Computed values

r²SCAN run on Zr5Ti3Tc [No. 146], (10-10) facet finished: surface energy = 1.84 J/m²
DD-r2SCANH with spin-orbit coupling run on SrCdO2 [No. 227] finished: excess of the least direct gap over the band gap by DD-r2SCANH = 0.51 eV
HSE06 run on Zn3TiGe2N6 [No. 33] finished: formation energy = -0.48 eV per atom
r²SCAN run on Cs2Ba3O [Pmmn], (031) surface finished: work function = 2.20 eV
r²SCAN run on Ag2Al7 [No. 162] finished: formation energy = 0.01 eV per atom
r2SCAN+D4 run on Hg9Sc2Ge4F24 [No. 147] finished: magnetic moment = 0.00 μB per atom
r²SCAN run on LuInS2 [No. 166] finished: magnetic moment = 0.00 μB per atom
HSE06 run on cassiterite (SnO2), temperature: 300, grain: 20 finished: lattice thermal conductivity along c at 300 K by the Boltzmann equation in HSE06 = 61.27 W/(m K); vs lab value: thermal conductivity 51.4 W/(m K) (tetragonal, single crystal, along c, 298 K, laser flash)
AMSET without the carriers' screening of phonons (r2SCAN's bands fitted to HSE06's, with spin-orbit coupling) run on SrNiC2 [No. 76], temperature: 600, bands: hse06, carriers: electrons, doping: 19 finished: Seebeck coefficient with 10¹⁹ electrons per cm³ at 600 K by AMSET = -410 μV/K, peak power factor with electrons at 600 K by AMSET = 13.5 μW/(cm K²), peak power factor with electrons at 600 K by AMSET along the best axis = 18.0 μW/(cm K²), ratio of the best axis's peak power factor with electrons at 600 K by AMSET to the worst axis's at that doping = 4.2, peak figure of merit with electrons at 600 K for an assumed lattice = 0.54
r²SCAN run on CsKrF3 [Cmmm] finished: bulk modulus = 21 GPa
r²SCAN run on MgSc2Zr2N5 [No. 71] finished: density = 5.30 g/cm³, energy above competing phases = 1 meV/atom, cohesive energy = 6.44 eV/atom, states at Fermi level = 0.13 per eV per atom
HSE06 run on HfSnO4 [No. 65], temperature: 300 finished: lattice thermal conductivity in its best direction at 300 K by the Boltzmann equation in HSE06 = 47.95 W/(m K), mean lattice thermal conductivity with one isotope of each element at 300 K by the Boltzmann equation in HSE06 = 34.36 W/(m K), share of the heat-carrying phonons' scattering that is by four-phonon collisions at 300 K by the Boltzmann equation in HSE06 = 3.5 %, free path beyond which half of the heat is carried at 300 K by the Boltzmann equation in HSE06 = 78.3 nm, lattice thermal conductivity along a at 300 K by the Boltzmann equation in HSE06 = 25.45 W/(m K), lattice thermal conductivity along b at 300 K by the Boltzmann equation in HSE06 = 27.74 W/(m K)
r²SCAN run on NH4Ga3F9 [No. 186] finished: volume = 10.6 Å³ per atom
r²SCAN run on ErHSe [P-6m2] finished: formation energy = -1.65 eV per atom
r²SCAN run on scheelite-type NaBiW2O8 [No. 82] finished: bulk modulus = 80 GPa
r²SCAN run on ScGaO3 [C2/m] finished: electronic permittivity by r2SCAN = 3.85
r2SCAN+rVV10 run on HgTiO3 [R3c] finished: density = 8.64 g/cm³, energy above competing phases = 50 meV/atom, cohesive energy = 5.00 eV/atom
r2SCAN, for the best-conducting or the mean polarisation run on Lu2Sc4SiS5 [No. 12] (remark: above a zero of ε1 at 1.87 eV that is too damped to count) finished: energy of the lowest plasmon for the best-conducting or the mean polarisation = 18.81 eV
r2SCAN+rVV10 run on MgPdO3 [R3c], (11-20) surface finished: surface energy = 2.11 J/m²
r²SCAN run on BiSn4PTe4 [Pnma] finished: volume = 32.3 Å³ per atom
r2SCAN+rVV10 run on LiCa2Y2AsS4 [No. 12], (31-2) facet finished: ionization energy = 4.29 eV
HSE06 run on tetragonal SrTiO3 finished: computed band gap = 3.44 eV; vs lab value: band gap 3.26 eV (perovskite, single crystal, 3 K, optical absorption)
HSE06 run on ZnTa2O6 [No. 147] finished: magnetic moment = 0.00 μB per atom
r²SCAN run on Bi2Te [No. 164] finished: formation energy = -0.15 eV per atom